Computed values

Task: estimate the r2SCAN result for a (331)-oriented C15 TaCr2 surface (treated as non-magnetic).
Answer: work function 4.08 eV

In the lab, Ag2CdGeS4 (orthorhombic) shows a band gap of 2.32 eV. In the lab, Ag2CdGeS4 (orthorhombic, Pmn2_1, Pmn21) shows a density of 4.8334 g/cm³ (X-ray density). In the lab, Ag2CdGeS4 (Pna21) shows a band gap of 2.32 eV (UV/vis/NIR diffuse reflectance).
Task: estimate the HSEsol result for Ag2CdGeS4 (Pc).
Answer: calculated least direct gap 1.97 eV, calculated band gap with spin-orbit coupling 1.96 eV, density 4.91 g/cm³ and energy above competing phases -15 meV/atom

Task: estimate the r2SCAN result for a (100)-oriented PbLa2S4 surface (I-42d, no. 122).
Answer: surface energy 0.49 J/m2

Q: What does r²SCAN+rVV10 give for W15Sn2Bi3 (P4/mmm, no. 123)?
A: The net moment is 0.00 μB/atom.